First-principles data

When hexagonal VIrNi (space group #194) is calculated with GGA-PBEsol, the mean atomic volume is 12.4 Å^3/atom.
We ran DFT-LDA on LiNbO3-type ZnGeO3 (space group R3c) (-1% uniaxial strain along [11-20]) and found that its mean atomic volume is 9.2 Å^3/atom.
We ran PET-MAD-S 1.6 (machine-learned potential) on orthorhombic ordered BaYAgS₂Te₀.₅Se₀.₅ (space group #38) and found that its mean atomic volume is 27.1 Å^3/atom.
When rhombohedral ordered RuGe₀.₂₅Si₀.₇₅ (space group #146) is calculated with PET-OMat-S (machine-learned potential), the mean atomic volume is 13.6 Å^3/atom.
When cubic TaMo₃ (space group #225) is calculated with PBEsol+SOC, the mean atomic volume is 15.8 Å^3/atom.
We ran GGA-PBEsol on rhombohedral Pb₃Cd₂S₂Se₃ (space group #160) and found that its mean atomic volume is 24.7 Å^3/atom.
We ran HSE on tetragonal Ir₃Zn (space group #139) and found that its mean atomic volume is 13.9 Å^3/atom.
We ran r²SCAN on tetragonal Al₂SiTe (space group #122) and found that its mean atomic volume is 26.4 Å^3/atom.
When Ag2HgSnS3Se (space group Cm) (-1% uniaxial strain along [010]) is calculated with BEEF-vdW, the mean atomic volume is 27.0 Å^3/atom.
When triclinic ordered LiIn₀.₅Al₀.₅SSe (space group #1) is calculated with r²SCAN, the mean atomic volume is 22.9 Å^3/atom.
We ran SevenNet-l3i5+D3(BJ) (machine-learned potential) on trigonal ordered Mg₀.₅Cd₀.₂₅Hg₀.₂₅Te (space group #156) (-1% equibiaxial strain in (0001)) and found that its mean atomic volume is 33.7 Å^3/atom.
When Mn5Fe (space group P-62m) is calculated with OFR2, the mean atomic volume is 10.2 Å^3/atom.
We ran SevenNet-0+D3(BJ) (machine-learned potential) on trigonal lithium fluorosilicate (Li₂SiF₆) (space group #162) and found that its mean atomic volume is 9.1 Å^3/atom.
When cubic NaCdBi (space group #216) is calculated with DFT-LDA, the mean atomic volume is 27.9 Å^3/atom.
When AgHg2GaTe4 (space group I-42m) (+1.2% biaxial strain in the (001) plane) is calculated with HSEsol, the mean atomic volume is 32.0 Å^3/atom.
We ran HSE on monoclinic IrPt₂Al₂ (space group #12) and found that its mean atomic volume is 15.0 Å^3/atom.
We ran DFT-LDA on trigonal CsHgInBr₆ (space group #149) and found that its mean atomic volume is 37.1 Å^3/atom.
We ran optB88-vdW on orthorhombic CuIr₃ (space group #65) (uniaxially strained by -2.4% along [100]) and found that its mean atomic volume is 14.0 Å^3/atom.
Experimentally, unstrained LuIr (Pm-3m) has a volume of 18.50 Å³/atom (diffraction). We ran HSE on LuIr (space group P63/mmc) (+2.4% uniaxial strain along [0001]) and found that its mean atomic volume is 21.5 Å^3/atom.
We ran r²SCAN on B19 MoRh (uniaxially strained by +2.4% along [010]) and found that its mean atomic volume is 14.7 Å^3/atom.
We ran DFT-LDA on cubic NbNi₂ (space group #227) and found that its mean atomic volume is 12.3 Å^3/atom.
When Ni2PdSn (space group Cmcm) is calculated with MACE-MPA-0 (machine-learned potential), the mean atomic volume is 14.1 Å^3/atom.
We ran HSE on Co3NiMn4 (space group Im-3m) and found that its mean atomic volume is 12.9 Å^3/atom.
When NbCoNiAl (space group F-43m) (at 4.5 GPa) is calculated with GGA-PBEsol, the mean atomic volume is 12.6 Å^3/atom.
When rhombohedral Cs₂K₂ZnAs₂ (space group #166) is calculated with SevenNet-0 (machine-learned potential), the mean atomic volume is 43.5 Å^3/atom.
We ran SevenNet-l3i5 (machine-learned potential) on CaCu2AgZn2 (space group P-3m1) and found that its mean atomic volume is 17.7 Å^3/atom.
We ran mBEEF on Mg2Rh (space group C2/c) and found that its mean atomic volume is 16.2 Å^3/atom.
We ran r²SCAN on rhombohedral InGa₅TlSb₇ (space group #160) and found that its mean atomic volume is 30.9 Å^3/atom.
When triclinic GaBr₂Cl (space group #1) is calculated with rVV10, the mean atomic volume is 26.7 Å^3/atom.
When orthorhombic SrCd₂InSn (space group #42) is calculated with rMS-RPBEl, the mean atomic volume is 28.1 Å^3/atom.
When trigonal GaBP₂ (space group #156) (-3% equibiaxial strain in (0001)) is calculated with DFT-LDA, the mean atomic volume is 14.5 Å^3/atom.
In the lab, CuAl (C2/m) shows a volume of 14.03 Å³/atom (diffraction). When tetragonal CuAl (space group #131) is calculated with TPSS, the mean atomic volume is 13.4 Å^3/atom.